Simulation summary

| Compound | Symmetry | System | experimental value | Functional | Remark | Result |
|---|---|---|---|---|---|---|
| cubic MgPd2Ga | Fm-3m, no. 225 | (110) face, 4.4-Å-thick slab | - | GGA-PBEsol | - | average DOS within approximately ±0.2 eV of the Fermi level 0.491 states/eV per atom |
| trigonal Ti3Cr3CN5 | P3m1, no. 156 | neutral vacancy on the Cr sublattice (site 3 of 3), 48-atom supercell, elemental reference states | - | r²SCAN+rVV10 | not the ground state | ΔE_f 2.70 eV |
| SrAgZn2In | Imm2 | (100) surface, 4.3 Å film | - | r²SCAN+SOC | doubtful: it includes the strain energy of another functional's geometry | surface energy 0.79 J/m² |
| tetragonal Mg2Pt9Sb | P4/mmm, no. 123 | neutral vacancy on the Pt sublattice (site 2 of 4), 24 atoms/cell | - | SOGGA | - | average DOS within approximately ±0.4 eV of the Fermi level 0.595 states/eV per atom |
| tetragonal LaTi2Rh2 | I4/mmm, no. 139 | Ba at the La position, sublattice concentration 1/5 | - | r²SCAN | - | cell length a 4.305 Å; length of lattice vector c 10.90 Å; doped-site bond distance d_avg, averaged over the 16 nearest neighbours 3.437 Å; relative change in volume per atom 1.282 % |
| tetragonal LaRhPdGa2 | P4/nmm, no. 129 | (100) face, 8.7-Å-thick slab | - | GGA-PBEsol | - | average DOS within approximately ±0.2 eV of the Fermi level 0.751 states/eV per atom |
| double perovskite La2FeCoO6 | R-3, no. 148 | - | - | GGA-PBEsol | without LO-TO splitting | maximum zone-center phonon frequency (no LO-TO splitting) 602 cm-1 |
| RhPd4Ni4 | I4/mmm | (110) surface, 11.2 Å film | - | HSE12 | doubtful: the cells may be in different spin or electronic states, so their differences needn't come from the stated change | average DOS within approximately ±0.2 eV of the Fermi level 0.131 states/eV per atom; spin polarization ratio near the Fermi energy 44.49 %; maximum spin magnetic moment on a single atom 1.558 μ_B |
| orthorhombic SrAl | Cmcm, no. 63 | neutral vacancy on the Al sublattice (10-fold site), 32-atom host supercell, Al-rich regime | - | HSE | doubtful: it includes the strain energy of another functional's geometry | ΔE_f 1.13 eV |
| orthorhombic BaAg2GeSe4 | I222, no. 23 | Sn at the Ge position, sublattice concentration 1/4 | undoped BaAg2GeSe4 (I222): band gap = 1.57 eV (298 K, diffuse reflectance) | DD-RSH-CAM | - | calculated width of the largest electronic gap close to E_F 1.418 eV; calculated HOMO-LUMO energy gap ΔE_HL 1.418 eV |
| orthorhombic NbPtPd4 | Cmmm, no. 65 | neutral vacancy on the Nb sublattice, 36-atom supercell, elemental reference states | - | GGA-PBEsol | - | ΔE_f 2.99 eV |
| tetragonal Cs2SeF2Cl4 | I4/mmm, no. 139 | neutral Cl self-interstitial, 36-atom supercell, elemental reference states | - | r²SCAN | doubtful | ΔE_f 1.01 eV |